formula & space group & case & method & remark & result & experiment \\
\hline
BeMgZn$_2$Te$_4$ & P$\bar{4}$2m, #111 & - & BEEF-vdW & - & formation energy -0.5 eV/atom & - \\
V$_6$RuPd & Pm$\bar{3}$, #200 & - & PBEsol & - & phonon-limited resistivity at 300 K 32 μΩ cm & - \\
cristobalite-type germanium dioxide & P4$_1$2$_1$2, #92 & under uniaxial strain of +2.25% in the [100] direction, other dimensions fixed & r2SCAN & without LO-TO splitting & highest zone-center phonon frequency 955 cm-1 & unstrained GeO2 (rutile, P42/mnm): highest zone-centre phonon = 870 cm⁻¹ (single crystal, nonpolarized backscattering Raman) \\
gallium oxide & R3m, #160 & ε$_{biax}$ = -1% in the (0001) plane & MACE-MPA-0 (machine-learned potential) & - & volume 10 Å³/atom & unstrained Ga2O3 (C2/m): volume = 10.44 Å³/atom (273 K, diffraction) \\
NiMoF$_6$ & R$\bar{3}$, #148 & - & LDA & doubtful: it relaxed to a cell whose proportions differ from the given one's by over 8% & elastic constant C44 54.44 GPa; largest spin moment on one atom 1.388 μB; Poisson's ratio (Hill average) 0.308; longitudinal speed of sound in a polycrystal 5.014 km/s; transverse speed of sound in a polycrystal 2.642 km/s; elastic Debye temperature 395.2 K & - \\
beryllium sulfide & P$\bar{3}$m1, #164 & - & optB86b-vdW & - & calculated band gap 3.6 eV & BeS (F-43m): band gap = 5.5 eV \\
Cs5AuS2Se & P4/mmm & - & LDA & - & hole mass (harmonic mean over directions) 1.194 m_e & - \\
SrCdSi & P6$_3$/mmc, #194 & constrained to the SrZnSi lattice & HSE06 & without LO-TO splitting & highest zone-center phonon frequency 344 cm-1 & - \\
Cu2HgSnSe2Te2 & Fmm2 & -1% uniaxial strain along [010] & r2SCAN & - & lowest optical phonon at the zone centre (negative if imaginary) 32.45 cm⁻¹ & - \\
SrAgNiZn & R3m, #160 & - & LDA & - & density of states within about 0.2 eV of the Fermi level 0.530 states/eV per atom; mean Fermi velocity 4.948 10⁵ m/s & - \\
CaIr$_2$B$_2$ & Fddd, #70 & - & PBEsol & - & volume 14 Å³/atom & volume = 14.59 Å³/atom (diffraction) \\
CuGaSTe & I2$_1$2$_1$2$_1$, #24 & - & PBEsol & doubtful: the gap is so narrow that the bands may be inverted & mean electron effective mass 0.06 m_e & - \\
Sr$_2$SiF$_8$ & C2/m, #12 & - & HSE06 & - & calculated smallest direct gap 8.927 eV & - \\
InGa$_3$Al$_2$Sb$_6$ & C222, #21 & - & PET-OMAD-S+D3(BJ) (machine-learned potential) & - & elastic Debye temperature 238.3 K & - \\
Ba2CdTeO6 & R-3 & - & r2SCAN+D3(BJ)-ATM & - & static dielectric constant 17 & - \\
ZnThN$_2$ & Pmmn, #59 & - & PBEsol & - & transverse speed of sound in a polycrystal 2.305 km/s; elastic Debye temperature 310.5 K & - \\
Ti6N & P-31m & +1.5% biaxial strain in the (0001) plane & HSE06 & - & calculated band gap 0.0 eV & - \\
Na$_4$Be$_4$AsP$_3$ & I4mm, #107 & under an applied pressure of 9 GPa & r2SCAN+D4 & - & volume 14 Å³/atom & - \\
Ru$_4$Al$_3$In$_9$ & P1, #1 & ε$_{biax}$ = +2.4% in the (001) plane & PBEsol & - & volume 21 Å³/atom & - \\
Al$_5$As$_4$Sb & R3m, #160 & - & r2SCAN & - & density 3.829 g/cm³; mean distance to the nearest neighbour 2.476 Å; lattice constant a 4.084 Å; lattice constant c 50.11 Å; mean distance from the Al site to its 4 nearest neighbours 2.504 Å & - \\
Sc$_2$HfWO & P4/mmm, #123 & - & PBEsol & - & density of states within about 0.2 eV of the Fermi level 0.582 states/eV per atom; shear modulus (Hill average) 75.59 GPa; Young's modulus (Hill average) 194.6 GPa; elastic constant C11 216.1 GPa; elastic constant C12 128.9 GPa; elastic constant C13 113.5 GPa & - \\
Sc$_3$Ir$_2$In$_3$ & P$\bar{6}$2m, #189 & - & SevenNet-l3i5 (machine-learned potential) & - & elastic constant C44 27.32 GPa; Poisson's ratio (Hill average) 0.374; longitudinal speed of sound in a polycrystal 3.806 km/s; transverse speed of sound in a polycrystal 1.706 km/s; elastic Debye temperature 210.4 K & - \\
Sn3GeO8 & P-4m2 & at 10 GPa & DD-r2SCANH & - & calculated band gap 4.7 eV & - \\
LiZn2ScSe4 & I-42m & at 1 GPa & PBEsol & - & lowest optical phonon at the zone centre (negative if imaginary) 59.62 cm⁻¹; mean electronic relative permittivity 6.470; long-wavelength refractive index (mean over directions) 2.544; birefringence (extraordinary less ordinary index) 0.074 & - \\